First-principles data

Task: estimate the LDA result for a (100)-oriented surface of AlIn<sub>4</sub>P<sub>5</sub> (space group I-4m2) (8.2 Å film).
Answer: calculated E<sub>g</sub>^dir 1.498 eV
Measurements on Al0.2In0.8P (P63mc) find a band gap of 1.8 eV (nanostructure, 300 K, broad cathodoluminescence peak assigned to the shell).

Q: What does GW (G0W0 from PBEsol) give for the (010) surface of In2GaP2Sb (space group Cm) (4.2 Å film)?
A: The calculated E<sub>g</sub>^dir is 2.810 eV.

Task: estimate the HISS result for a (100)-oriented surface of Al<sub>2</sub>In<sub>3</sub>P<sub>2</sub>As<sub>3</sub> (space group Imm2) (8.2 Å film).
Answer: calculated E<sub>g</sub>^dir 2.308 eV

Task: estimate the HSE06 result for the (001) surface of RbSnCl3 (space group P21/m) (7.8 Å film).
Answer: calculated E<sub>g</sub>^dir 4.799 eV

Task: estimate the HSE06 result for the (001) surface of LaTaO4 (space group I41/a) (8.6 Å film).
Answer: calculated E<sub>g</sub>^dir 5.815 eV

Task: estimate the HSE06 result for Zn<sub>6</sub>S<sub>5</sub>Te (space group C2).
Answer: calculated E<sub>g</sub>^dir 2.696 eV

Task: estimate the LDA result for an atomically thin sheet of As<sub>2</sub>Se<sub>3</sub> (space group P-3m1) (2 layers).
Answer: calculated E<sub>g</sub>^dir 0.610 eV
As measured, bulk As2Se3 (phase not stated) has a smallest direct gap of 2.2 eV (single crystal, optical absorption and photoconduction).

Task: estimate the HSEsol result for the (001) surface of ZnGeO3 (space group Pnma) (7.5 Å film).
Answer: calculated E<sub>g</sub>^dir 3.125 eV

Task: estimate the HSE06 result for Rb<sub>2</sub>SiH<sub>5</sub>F (space group I4mm).
Answer: calculated E<sub>g</sub>^dir 4.207 eV

Task: estimate the HISS result for a (110)-oriented surface of PbCa<sub>4</sub>Te<sub>5</sub> (space group I4/mmm) (9.5 Å film).
Answer: calculated E<sub>g</sub>^dir 1.831 eV

Task: estimate the HSE06 result for a (100)-oriented surface of PbO<sub>2</sub> (space group Pnnm) (12.5 Å film).
Answer: calculated E<sub>g</sub>^dir 1.163 eV

Q: What does HSE06 give for a (100)-oriented surface of Ga<sub>4</sub>InP<sub>2</sub>As<sub>3</sub> (space group I-4m2) (6.0 Å film)?
A: The calculated E<sub>g</sub>^dir is 1.379 eV.

Task: estimate the PBEsol result for ScAgTe2 (space group P2/m) (remark: doubtful: the gap is so narrow that the bands may be crossed or inverted).
Answer: calculated E<sub>g</sub>^dir 0.566 eV

Q: What does r²SCAN give for a (11-20)-oriented surface of In<sub>3</sub>Sc<sub>2</sub>N<sub>5</sub> (space group R3m) (3.5 Å film)?
A: The calculated E<sub>g</sub>^dir is 1.570 eV.

Q: What does N12-SX give for Tl<sub>2</sub>FrCl<sub>3</sub> (space group I4/mmm)?
A: The calculated E<sub>g</sub>^dir is 4.191 eV and the harmonic mean of the directional hole effective masses is 0.839 m₀.

Task: estimate the HISS result for a (100)-oriented surface of Bi<sub>2</sub>Ba<sub>4</sub>O (space group I4mm) (5.2 Å film) (remark: doubtful: the cells may differ in a second way, such as a distortion that only some of them made, so their differences needn't come from the stated change).
Answer: calculated E<sub>g</sub>^dir 1.003 eV